Computed values

PET-OMat-S (machine-learned potential) predicts that the (110) surface of TmPd2Sn [Fm-3m] (4.7 Å film) has an E<sub>surf</sub> of 0.85 J/m2.

In the lab, CaWO4 (I41/a) shows a formation enthalpy of -1645 kJ/mol (298 K, Barin's thermochemical tables). DFT-LDA gives CaWO<sub>4</sub> [I4<sub>1</sub>/amd] (remark: doubtful: it includes the strain energy of another functional's geometry) a formation energy from the elements of -2.88 eV/atom.

rev-vdW-DF2 predicts that a nanosheet of ordered Hf<sub>0.75</sub>Ti<sub>0.25</sub>Te<sub>2</sub> [R-3m] (2-layer stack) has an E<sub>vac</sub> − E<sub>F</sub> of 5.02 eV.

r2SCAN+D3(BJ) gives Te-site P (site 3 of 3) in Hf<sub>4</sub>S<sub>4</sub>SeTe<sub>3</sub> [P1] (1/6 substitution) (remark: doubtful: the average over energy may be far from the value at the Fermi level itself, and can even change the other way) an electronic density of states near the Fermi level (within about 0.4 eV) of 0.163 states/eV per atom.

MS-B86bl gives Pb substituting for Na (site 1 of 2) in Na2LiTlCl6 [R3] (1 in 6) a total magnetic moment per cell of 0.999 μB and a maximum spin magnetic moment on a single atom of 0.343 μB.

optB86b-vdW gives MoSiGe [P3<sub>2</sub>12] a formation energy from the elements of -0.25 eV/atom.

DFT (PBEsol) gives the KNaRu<sub>2</sub>O<sub>6</sub> (001) surface [C2/c] (3.4-Å-thick slab) (remark: not the ground state) a maximum spin magnetic moment on a single atom of 0.000 μB.

DFT (PBEsol) gives Ba-site K in double perovskite Ba<sub>2</sub>CdReO<sub>6</sub> (1/8 substitution) (remark: doubtful: the smearing may have much effect on the result) a spin polarization near the Fermi level of 34.66 %, a total magnetic moment per cell of 2.714 μB and a maximum spin magnetic moment on a single atom of 0.330 μB.

r2SCAN meta-GGA predicts that a neutral H interstitial in SrMnTeO6 [P312] (27-atom cell) has a total magnetic moment per cell of 8 μB and a maximum spin magnetic moment on a single atom of 2.474 μB.

PBEsol+DMFT predicts that the (110) surface of TiVZn4 [P4/mmm] (3.8 Å film) has a maximum dynamically screened moment of a d shell in the paramagnetic state of 1.311 μB, a maximum instantaneous local moment of a d shell of 2.369 μB and a quasiparticle mass enhancement of 2.098.

HSE06 hybrid DFT gives SrAg<sub>2</sub>Zn [R-3m] an electronic density of states near the Fermi level (within about 0.4 eV) of 0.361 states/eV per atom.

WC gives NaAgTa<sub>2</sub>N<sub>4</sub> [I-4] (remark: doubtful: it includes the strain energy of another functional's geometry) a formation energy from the elements of -0.73 eV/atom.

mBEEF gives a thin film exposing the (100) face of HfTa<sub>2</sub>Al<sub>2</sub> (slab thickness of about 11 Å, indexed in the ordered cell, Al atoms nearest the surface replaced with In) an electronic density of states near the Fermi level (within about 0.2 eV) of 0.919 states/eV per atom.

r2SCAN+rVV10 predicts that the (11-20) surface of HfAuIn [P-6m2] (11.7 Å film) has an E<sub>surf</sub> of 1.58 J/m2.

r2SCAN+rVV10 gives the Pd<sub>2</sub>Ni<sub>2</sub>Zn<sub>3</sub> (10-11) surface [R-3m] (10.5-Å-thick slab) an E<sub>vac</sub> − E<sub>F</sub> of 4.29 eV.

SevenNet-l3i5 (machine-learned potential) predicts that the Nb<sub>2</sub>Te (110) surface [C2/m] (10.2-Å-thick slab) has an E<sub>surf</sub> of 0.89 J/m2.

DFT (PBEsol) gives the In<sub>5</sub>Sn<sub>2</sub>Bi<sub>4</sub> (100) surface [P2/m] (8.3-Å-thick slab) an E<sub>surf</sub> of 0.37 J/m2.

PET-OMat-S (machine-learned potential) gives the Nb<sub>3</sub>B<sub>2</sub> (101) surface [P4/mbm] (7.2-Å-thick slab) an E<sub>surf</sub> of 3.14 J/m2.

HSE12 gives a nanosheet of SbTeBr [P3m1] (1L) a m<sub>e</sub>* of 0.16 m0.

DFT-LDA gives Mg6In2Ga [P-62m] (remark: doubtful) an electronic density of states near the Fermi level (within about 0.4 eV) of 0.327 states/eV per atom.

HSE06 hybrid DFT predicts that Sn<sub>2</sub>MgO<sub>3</sub> [Pmn2<sub>1</sub>] has a strong-absorption edge at α = 10 × 10⁴ cm⁻¹ of 2.515 eV, a R at 589 nm of 19.64 %, a n at 589 nm of 2.592, an Im(ñ) at 589 nm of 0.019, a n at 193 nm of 1.563 and an Im(ñ) at 193 nm of 0.842.

vdW-DF3-opt1 gives a neutral Si interstitial in RbAgSiF6 [P312] (27-atom cell, from the pure elements) (remark: doubtful: it includes the strain energy of another functional's geometry) a formation energy E<sub>f</sub> of 2.88 eV.

r2SCAN meta-GGA predicts that Zr substituting for Ca (site 3 of 3) in 5H-CaAlSi [P-6m2] (1 in 15) has an electronic density of states near the Fermi level (within about 0.4 eV) of 0.312 states/eV per atom.

r2SCAN+rVV10 gives a neutral Fe vacancy in MnFeBr4 [R-3m] (24-atom cell) an electronic density of states near the Fermi level (within about 0.4 eV) of 0.325 states/eV per atom, a spin polarization near the Fermi level of -19.32 %, a total magnetic moment per cell of 33.99 μB and a maximum spin magnetic moment on a single atom of 4.597 μB.